| Crystal | Symmetry | experimental value | Method | Mean atomic volume [A^3/atom] |
|---|---|---|---|---|
| Cd2Sn2SeS2Te | P4mm | - | DFT-PBEsol | 24.4 |
| BaGaPd₂ | R3̄m | - | DFT-r2SCAN | 23.6 |
| UTcC2 | Pnma | - | DFT-PBEsol | 11.8 |
| Au₆InSc₂ | C2/m | - | DFT-r2SCAN | 18.6 |
| Ti3CN2 | P4/nmm | - | DFT-PBEsol | 9.5 |
| Ga₄NbO₁₆P₂V | I4̄ | - | PET-OMAD-S (machine-learned potential) | 17.5 |
| scheelite-type YVO4 | I41/a | YVO4 (I41/amd): volume 13.28 Å³/atom (diffraction) | vdW-DF3-opt2 | 11.8 |
| S₁₀Sn₃V₂ | C2/m | - | rVV10 | 21.5 |
| CaZn2AlSn | F222 | - | DFT-r2SCAN | 20.8 |
| Co₈V₅ | R3̄m | - | DFT-PBEsol | 11.2 |
| RhTa₈ | I4/mmm | - | DFT-HSE06 | 17.4 |
| BiCaI₆K | P312 | - | DFT-HSE06 | 48.0 |